1. C in Fd-3m, -1% biaxial strain in the (001) plane: LDA lowest optical phonon at the zone centre (negative if imaginary) 1353 cm⁻¹
2. rhombohedral Al2LaLuO6 in R32: GGA-PBE volume 10.7 Å³/atom
3. Ga3PAs2 in Imm2, -2.25% uniaxial strain along [001]: GGA-PBE volume 22.5 Å³/atom
4. orthorhombic BiO4Se2Y3 in Amm2, biaxial ε_∥ = -1%, (010) plane: r2SCAN+rVV10 hole mass (harmonic mean over directions) 0.649 m_e, energy relative to the unstrained cell 2.420 meV/atom, mean in-plane stress, positive in tension -1.920 GPa
5. CaSO4 in F-43m, at 2 GPa: SCAN (remark: doubtful: the differences between the cells may be largely numerical noise or rounding) hole mass (harmonic mean over directions) 3.836 m_e
6. rhombohedral Ba3BiNaO6 in R-3c, ε_[1-100] = +1%, uniaxial: LDA lattice constant c 11.98 Å, density 6.662 g/cm³, mean distance to the nearest neighbour 2.284 Å, shortest distance from Na to its first shell of neighbours 2.448 Å, longest distance from Na to its first shell of neighbours 2.465 Å, mean transverse strain -0.284 %
7. L12 InPt3: r²SCAN elastic constant C44 88.84 GPa, Poisson's ratio (Hill average) 0.355, longitudinal speed of sound in a polycrystal 4.177 km/s, transverse speed of sound in a polycrystal 1.982 km/s, elastic Debye temperature 262.5 K; vs measured: Debye temperature 272 K (Cu3Au type, calorimetric, extrapolated to 0 K)
8. zinc-blende ZnS in F-43m: GGA-PBEsol density 4.224 g/cm³, mean distance to the nearest neighbour 2.317 Å, lattice constant a 5.351 Å, mean distance from the Zn site to its 4 nearest neighbours 2.317 Å; vs measured: density 4.088 g/cm³ (cubic, single crystal, 298 K), a = 5.41 Å (quoted from Landolt-Börnstein)
9. rhombohedral ordered Ge0.7Si0.3 in R3m, ε_[0001] = +4.5%, uniaxial: GFN1-xTB (tight binding) energy relative to the unstrained cell 15.55 meV/atom, uniaxial stress, positive in tension 4.526 GPa
10. orthorhombic Mo3NbNiTa in Cmm2: revPBE density of states within about 0.2 eV of the Fermi level 0.745 states/eV per atom
11. orthorhombic Si4TiV in F222: GGA-PBE volume 13.4 Å³/atom
12. trigonal HgSTeZn in P3m1, biaxial ε_∥ = +0.75%, (0001) plane: r²SCAN strain normal to the (0001) plane -0.512 %
13. cubic BN in Fm-3m: GGA-PBEsol Poisson's ratio (Hill average) 0.168; vs measured: BN (cubic, F-43m): Poisson's ratio 0.12
14. monoclinic ordered WSe0.25S1.75 in Cm, biaxial ε_∥ = -3%, (100) plane: GFN1-xTB (tight binding) (remark: doubtful: it relaxed to a cell whose proportions differ from the given one's by over 8%) calculated smallest direct gap 1.666 eV
15. ordered WS0.5Se1.5, 2D sheet: r²SCAN (remark: doubtful) electron affinity 3.91 eV
16. bcc W: r²SCAN volume 15.9 Å³/atom; vs measured: volume 15.85 Å³/atom (diffraction)
17. Ti3VC2N2 in Cm, -2.4% biaxial strain in the (001) plane: PET-MAD-S 1.6 (machine-learned potential) volume 9.3 Å³/atom
18. tetragonal H2KLiS2 in P-4m2, at p = 4 GPa: PBE+D3(BJ) (remark: doubtful) hole mass (harmonic mean over directions) 2.582 m_e
19. trigonal HfS8Sn2Zr in P3m1: HSE06@PBE calculated smallest direct gap 2.571 eV
20. rhombohedral HgSeTeZn in R3m: PBE+D3(BJ) volume 29.0 Å³/atom
21. Cd3HgTe4 in Pm, +1.5% uniaxial strain along [010]: GGA-PBE lattice constant a 7.634 Å, lattice constant b 4.744 Å, lattice constant c 8.017 Å, density 5.995 g/cm³, mean distance to the nearest neighbour 2.858 Å, shortest distance from Cd to its first shell of neighbours 2.853 Å
22. orthorhombic Cs2MnS2 in Ibam: LDA calculated band gap 0.94 eV
23. rhombohedral CoPt3Si10Ti in R3m: GGA-PBE formation energy -0.38 eV/atom
24. tetragonal CdO2Sn in I4mm, in the MgSnO2 lattice: PBE+D3(BJ) (remark: doubtful) mean electronic relative permittivity 5.617, long-wavelength refractive index (mean over directions) 2.370